First-principles data

crystal & space group & case & theory & result & observed \\
\hline
Cd$_{8}$S$_{6}$TeSe & Pm, #6 & - & DFT (r2SCAN) & optical absorption threshold at 10 per micron 2.931 eV; spectral reflectance at 589 nm 20.40 %; refractive index at 589 nm 2.626; imaginary refractive index (589 nm) 0.220; refractive index at 193 nm 1.944; imaginary refractive index (193 nm) 1.811 & - \\
Ag$_{2}$BeSe$_{4}$Si & I$\bar{4}$ & - & DFT (r2SCAN) & optical absorption threshold at 10 per micron 2.828 eV; spectral reflectance at 589 nm 24.89 %; refractive index at 589 nm 2.990; imaginary refractive index (589 nm) 0.072; refractive index at 193 nm 2.262; imaginary refractive index (193 nm) 1.657 & - \\
SbAsSSe2 & Cm & - & r2SCAN+D4 & optical absorption threshold at 10 per micron 1.381 eV; spectral reflectance at 589 nm 51.92 %; refractive index at 589 nm 4.957; imaginary refractive index (589 nm) 2.399; refractive index at 193 nm 1.002; imaginary refractive index (193 nm) 1.689 & - \\
GaAl$_{4}$As$_{2}$Sb$_{3}$ & Cm, #8 & - & DFT-PBEsol & optical absorption threshold at 10 per micron 1.937 eV; spectral reflectance at 589 nm 39.91 %; refractive index at 589 nm 4.331; imaginary refractive index (589 nm) 0.640; refractive index at 193 nm 0.875; imaginary refractive index (193 nm) 2.300 & - \\
3R-LaCuO$_{2}$ & - & - & evGW0@PBEsol & optical absorption threshold at 10 per micron 4.122 eV; spectral reflectance at 589 nm 13.78 %; refractive index at 589 nm 2.181; imaginary refractive index (589 nm) 0.000; refractive index at 193 nm 1.959; imaginary refractive index (193 nm) 0.583 & - \\
FrLi$_{3}$S$_{2}$ & P-3m1, #164 & - & DFT-PBEsol & optical absorption threshold at 10 per micron 3.384 eV; spectral reflectance at 589 nm 11.43 %; refractive index at 589 nm 2.022; imaginary refractive index (589 nm) 0.000; refractive index at 193 nm 1.441; imaginary refractive index (193 nm) 0.792 & - \\
AgLiCdSiSe$_{4}$ & I-4, #82 & - & DFT (r2SCAN) & optical absorption threshold at 10 per micron 2.791 eV; spectral reflectance at 589 nm 22.23 %; refractive index at 589 nm 2.776; imaginary refractive index (589 nm) 0.139; refractive index at 193 nm 2.304; imaginary refractive index (193 nm) 1.489 & - \\
Ir$_{4}$BiSb$_{3}$Se$_{4}$ & R3, #146 & - & hybrid DFT (HSE06) & optical absorption threshold at 10 per micron 2.306 eV; spectral reflectance at 589 nm 41.12 %; refractive index at 589 nm 4.559; imaginary refractive index (589 nm) 0.268; refractive index at 193 nm 1.983; imaginary refractive index (193 nm) 2.442 & - \\
Ga$_{2}$AlAsSb$_{2}$ & P1, #1 & - & DFT-PBEsol & optical absorption threshold at 10 per micron 1.472 eV; spectral reflectance at 589 nm 44.64 %; refractive index at 589 nm 4.375; imaginary refractive index (589 nm) 1.649; refractive index at 193 nm 0.752; imaginary refractive index (193 nm) 2.317 & - \\
ZrMo$_{2}$O$_{8}$ & C2/m, #12 & - & GW (G0W0@r2SCAN) & optical absorption threshold at 10 per micron 4.977 eV; spectral reflectance at 589 nm 12.22 %; refractive index at 589 nm 2.075; imaginary refractive index (589 nm) 0.000; refractive index at 193 nm 2.110; imaginary refractive index (193 nm) 1.467 & - \\
CsNa$_{2}$AgO$_{2}$ & Fmmm, #69 & - & hybrid DFT (HSE06) & optical absorption threshold at 10 per micron 4.017 eV; spectral reflectance at 589 nm 9.948 %; refractive index at 589 nm 1.921; imaginary refractive index (589 nm) 0.000; refractive index at 193 nm 1.910; imaginary refractive index (193 nm) 1.366 & - \\
Cu$_{2}$ZnZrSe$_{4}$ & I-42m, #121 & - & hybrid DFT (HSE06) & optical absorption threshold at 10 per micron 2.630 eV; spectral reflectance at 589 nm 30.31 %; refractive index at 589 nm 3.449; imaginary refractive index (589 nm) 0.056; refractive index at 193 nm 2.178; imaginary refractive index (193 nm) 1.876 & - \\
PbTaNbV$_{2}$O$_{11}$ & R3m, #160 & - & rSCAN & optical absorption threshold at 10 per micron 3.643 eV; spectral reflectance at 589 nm 15.83 %; refractive index at 589 nm 2.321; imaginary refractive index (589 nm) 0.000; refractive index at 193 nm 2.022; imaginary refractive index (193 nm) 1.320 & - \\
Li$_{5}$CuO$_{4}$ & C2/m, #12 & - & DFT (r2SCAN) & optical absorption threshold at 10 per micron 1.896 eV; spectral reflectance at 589 nm 29.79 %; refractive index at 589 nm 2.800; imaginary refractive index (589 nm) 1.230; refractive index at 193 nm 1.579; imaginary refractive index (193 nm) 0.836 & - \\
Al2InGa3PAs5 & R3 & - & hybrid DFT (HSE06) & optical absorption threshold at 10 per micron 2.869 eV; spectral reflectance at 589 nm 28.84 %; refractive index at 589 nm 3.319; imaginary refractive index (589 nm) 0.055; refractive index at 193 nm 1.853; imaginary refractive index (193 nm) 2.916 & - \\
Fe$_{2}$Si$_{7}$GeAs$_{3}$P$_{5}$ & P1, #1 & - & DFT-PBEsol & optical absorption threshold at 10 per micron 1.692 eV; spectral reflectance at 589 nm 49.53 %; refractive index at 589 nm 5.427; imaginary refractive index (589 nm) 1.305; refractive index at 193 nm 1.213; imaginary refractive index (193 nm) 2.993 & - \\
YScO$_{4}$ & Cm, #8 & - & DFT-PBEsol & optical absorption threshold at 10 per micron 4.095 eV; spectral reflectance at 589 nm 14.94 %; refractive index at 589 nm 2.260; imaginary refractive index (589 nm) 0.000; refractive index at 193 nm 2.610; imaginary refractive index (193 nm) 1.171 & - \\
Pb$_{2}$MoO$_{5}$ & I4mm, #107 & - & r2SCAN+rVV10 & optical absorption threshold at 10 per micron 2.701 eV; spectral reflectance at 589 nm 19.09 %; refractive index at 589 nm 2.552; imaginary refractive index (589 nm) 0.000; refractive index at 193 nm 2.176; imaginary refractive index (193 nm) 1.039 & Pb2MoO5 (C2/m): refractive index 2.18 (single crystal, at 633 nm) \\
TiZrS4 & C2/c & - & HSE06+D3 & optical absorption threshold at 10 per micron 1.906 eV; spectral reflectance at 589 nm 33.37 %; refractive index at 589 nm 3.559; imaginary refractive index (589 nm) 0.762; refractive index at 193 nm 2.153; imaginary refractive index (193 nm) 1.668 & - \\
NaCl-type KBr & - & - & SCAN & optical absorption threshold at 10 per micron 5.964 eV; spectral reflectance at 589 nm 6.085 %; refractive index at 589 nm 1.655; imaginary refractive index (589 nm) 0.000; refractive index at 193 nm 2.135; imaginary refractive index (193 nm) 0.209 & refractive index 1.56 (at 587.6 nm, 295 K) \\
Sn$_{4}$MgZnO$_{6}$ & Pm, #6 & - & DD-RSH-CAM & optical absorption threshold at 10 per micron 2.595 eV; spectral reflectance at 589 nm 19.31 %; refractive index at 589 nm 2.568; imaginary refractive index (589 nm) 0.000; refractive index at 193 nm 1.659; imaginary refractive index (193 nm) 0.997 & - \\
LuNbO$_{4}$ & I4$_{1}$/amd, #141 & - & hybrid DFT (HSE06) & optical absorption threshold at 10 per micron 6.655 eV; spectral reflectance at 589 nm 10.32 %; refractive index at 589 nm 1.947; imaginary refractive index (589 nm) 0.000; refractive index at 193 nm 2.603; imaginary refractive index (193 nm) 0.094 & - \\
Mg$_{4}$SnSe$_{3}$Te$_{2}$ & Cm, #8 & - & DFT-PBEsol & optical absorption threshold at 10 per micron 1.872 eV; spectral reflectance at 589 nm 41.15 %; refractive index at 589 nm 4.257; imaginary refractive index (589 nm) 1.141; refractive index at 193 nm 1.542; imaginary refractive index (193 nm) 2.529 & - \\
β-cristobalite-type GeO$_{2}$ & I-42d, #122 & - & mBJ & optical absorption threshold at 10 per micron 7.342 eV; spectral reflectance at 589 nm 3.465 %; refractive index at 589 nm 1.457; imaginary refractive index (589 nm) 0.000; refractive index at 193 nm 1.623; imaginary refractive index (193 nm) 0.000 & GeO2 (quartz, P3121): refractive index 1.735 \\
HfZrO$_{4}$ & Pmn2$_{1}$, #31 & - & r2SCAN+rVV10 & optical absorption threshold at 10 per micron 5.312 eV; spectral reflectance at 589 nm 16.77 %; refractive index at 589 nm 2.387; imaginary refractive index (589 nm) 0.000; refractive index at 193 nm 3.199; imaginary refractive index (193 nm) 0.927 & - \\
KNaCdSnS$_{4}$ & C2, #5 & - & TASK & optical absorption threshold at 10 per micron 4.012 eV; spectral reflectance at 589 nm 11.71 %; refractive index at 589 nm 2.040; imaginary refractive index (589 nm) 0.000; refractive index at 193 nm 2.453; imaginary refractive index (193 nm) 0.988 & - \\
Sn$_{2}$SeS & Pm, #6 & - & mBEEF & optical absorption threshold at 10 per micron 1.290 eV; spectral reflectance at 589 nm 54.14 %; refractive index at 589 nm 4.817; imaginary refractive index (589 nm) 2.860; refractive index at 193 nm 1.024; imaginary refractive index (193 nm) 1.923 & - \\
B$_{4}$C$_{2}$SeS & I-4, #82 & - & DFT (r2SCAN) & optical absorption threshold at 10 per micron 4.284 eV; spectral reflectance at 589 nm 24.03 %; refractive index at 589 nm 2.923; imaginary refractive index (589 nm) 0.005; refractive index at 193 nm 4.055; imaginary refractive index (193 nm) 2.184 & - \\
SrInGaS$_{4}$ & I222, #23 & - & hybrid DFT (HSE06) & optical absorption threshold at 10 per micron 4.348 eV; spectral reflectance at 589 nm 15.30 %; refractive index at 589 nm 2.285; imaginary refractive index (589 nm) 0.000; refractive index at 193 nm 2.716; imaginary refractive index (193 nm) 1.286 & - \\
Ca$_{2}$AgAu$_{3}$Si$_{2}$S$_{8}$ & P2, #3 & - & SCAN+rVV10 & optical absorption threshold at 10 per micron 2.925 eV; spectral reflectance at 589 nm 22.36 %; refractive index at 589 nm 2.793; imaginary refractive index (589 nm) 0.029; refractive index at 193 nm 2.187; imaginary refractive index (193 nm) 1.552 & - \\
SrBi$_{2}$O$_{6}$ & P-31m, #162 & niobium-for-bismuth substitution (NbBi), doped with 16.7% niobium & DFT-PBEsol & optical absorption threshold at 10 per micron 2.519 eV; spectral reflectance at 589 nm 19.39 %; refractive index at 589 nm 2.568; imaginary refractive index (589 nm) 0.110; imaginary refractive index (193 nm) 0.572 & - \\
HfZrS$_{4}$ & C2/c, #15 & - & LC-ωPBE & optical absorption threshold at 10 per micron 7.472 eV; spectral reflectance at 589 nm 13.91 %; refractive index at 589 nm 2.190; imaginary refractive index (589 nm) 0.000; refractive index at 193 nm 2.697; imaginary refractive index (193 nm) 0.000 & - \\